formula; space group; system; measured; functional; result
tetragonal Sr2SnO4; P4_2/ncm; Gd_{Sr}, site fraction 1/8; -; GGA-PBEsol; "lattice parameter a 5.839 Å; lattice parameter c 12.30 Å; ⟨d⟩ from the doped site to its 7 NNs 2.496 Å; relative change in mean atomic volume 1.277 %"
CsCl-type PdIn; -; -; a = 3.22 Å (CsCl type); r²SCAN; lattice parameter a 3.268 Å
CuAl2-type Ta2Ni; I4/mcm; -; a = 6.216, c = 4.872 Å (diffraction); r²SCAN; "lattice parameter a 6.190 Å; lattice parameter c 4.841 Å"
rhombohedral LiAlPb2O6; R3; -; -; r²SCAN; "lattice parameter a 5.293 Å; lattice parameter c 14.16 Å"